{"formula": "tetragonal LiAuZr", "sg": "I4mm", "case": "constrained to the ZrAuCu lattice", "xc": "MS-B86bl", "mean magnitude of the group velocity on the Fermi surface [10⁵ m/s]": 2.005}
{"formula": "zinc-blende HgSe", "sg": "F-43m", "case": "-0.5% uniaxial strain along [111]", "xc": "DFT-LDA", "remark": "without LO-TO splitting", "top zone-centre optical mode [1/cm]": 138, "expt.": "unstrained HgSe (F-43m): highest zone-centre phonon = 132 cm⁻¹ (far-infrared reflectivity)"}
{"formula": "A15 AuZr3", "sg": "Pm-3n", "xc": "r²SCAN+D3(BJ)", "mean atomic volume [A^3/atom]": 20.6, "expt.": "volume = 20.64 Å³/atom (diffraction)"}
{"formula": "tetragonal ordered Mo0.5W0.5Ni4", "sg": "P4/m", "xc": "DFT (PBEsol)", "speed of sound (longitudinal, polycrystalline) [km s⁻¹]": 5.976, "transverse acoustic velocity vT in polycrystalline form [km s⁻¹]": 3.052, "θD^el [K]": 454.4}
{"formula": "tetragonal CrTi4", "sg": "I4/m", "case": "+3% equibiaxial strain in (001), other strain components zero", "xc": "r2SCAN meta-GGA", "frequency of the lowest Γ-point optical mode (negative values denote imaginary frequencies) [1/cm]": 74.21}
{"formula": "MoGeO2", "sg": "C2/m", "case": "-3% biaxial strain in the (010) plane, other dimensions held", "xc": "PBEsol+DMFT", "maximum dynamically screened moment of a d shell in the paramagnetic state [Bohr magnetons]": 0.102, "largest instantaneous d-shell magnetic moment [Bohr magnetons]": 1.618, "quasiparticle mass renormalization": 1.111}
{"formula": "tetragonal CdAuCs2I", "sg": "P4/nmm", "case": "at 6 GPa", "xc": "r2SCAN meta-GGA", "remark": "without LO-TO splitting", "top zone-centre optical mode [1/cm]": 131}
{"formula": "tetragonal ZnFeY2C", "sg": "P4/mmm", "case": "+1.2% strain applied along the [110] axis", "xc": "r2SCAN meta-GGA", "mean atomic volume [A^3/atom]": 17.9}